Calculated properties

Crystal, Symmetry, System, Method, Remark, Result, measured
orthorhombic CdZn3S2Se2, "Cmm2, no. 35", -, PET-OMat-S (machine-learned potential), -, formation energy -0.71 eV/atom, -
tetragonal SnHfO4, "I41md, no. 109", -, PBE0@PBE, -, calculated smallest direct gap 4.829 eV, -
AuCu2Al, Pmmm, "(110) surface, 4.4 Å film", PBEsol, -, work function 4.77 eV, -
tetragonal InBi, "P4/nmm, no. 129", -, RPBE, -, volume 32.8 Å³/atom, volume 29.88 Å³/atom (diffraction)
(100) tetragonal TiNbO4 surface, "I-4m2, no. 119", 5.9 Å thick, BLYP, doubtful, spin polarisation near the Fermi level 20.79 %, -
trigonal Si4Ge3Sn, "P3m1, no. 156", -, WC, -, density of states within about 0.4 eV of the Fermi level 0.109 states/eV per atom, -
InGaBAlP4, Pm, -, PBEsol, -, hole mass (harmonic mean over directions) 0.252 m_e; energy of mixing from InGa2AlP4 and InB2AlP4 in the Amm2 structure 20.70 meV/atom, -
(111) W surface, -, 10.1 Å thick, PBE, -, mean distance to the nearest neighbour 2.612 Å; distance between the film's outermost nuclei 8.639 Å; shortest distance between two atoms 2.495 Å, -
monoclinic In5GaAl4As2Sb8, "C2, no. 5", -, PBEsol, -, formation energy -0.11 eV/atom, -
(10-10) hexagonal VN surface, "P63/mmc, no. 194", 7.1 Å thick, RPBE, -, density of states within about 0.2 eV of the Fermi level 0.722 states/eV per atom, -
HfSi, P63/mmc, "(10-10) surface, 9.7 Å film", PBE, -, surface energy 1.35 J/m2, -
tetragonal W4Re3, "I4mm, no. 107", -, PET-OMat-S (machine-learned potential), -, elastic constant C44 137.6 GPa, -
rhombohedral Zn2SSe, "R3m, no. 160", "point defect In(Zn) (next to 3 S and 1 Se), 1-in-14 replacement", PBEsol, -, largest spin moment on one atom 0.228 μB, -
trigonal NiCuAl, "P3m1, no. 156", -, PBEsol, -, density of states within about 0.2 eV of the Fermi level 0.540 states/eV per atom; mean Fermi velocity 4.878 10⁵ m/s, -
tetragonal Ca2Bi, "I4/mmm, no. 139", -, PBE, -, lattice constant a 4.861 Å; lattice constant c 17.01 Å; density 4.777 g/cm³; mean distance to the nearest neighbour 3.273 Å; shortest distance between two atoms 3.229 Å, "a = 4.72, c = 16.54 Å (diffraction)"
monoclinic Ga2CS, "Cm, no. 8", "point defect S(C)^0, (10-10) biaxial strain ε = +3.6% (indexed on the ordered crystal's axes), 32 atoms per cell, elemental reference states", PET-OMat-S+D3(BJ) (machine-learned potential), -, formation energy -1.79 eV, -